Ti3O (P312): calculated and measured properties

Lattice constant c
- calculated, PBEsol: 14.09 Å
- measured: 14.308 Å (cell quoted from ICSD entry 36055)

Lattice constant a
- calculated, PBEsol: 5.096 Å
- measured: 5.142 Å (cell quoted from ICSD entry 36055)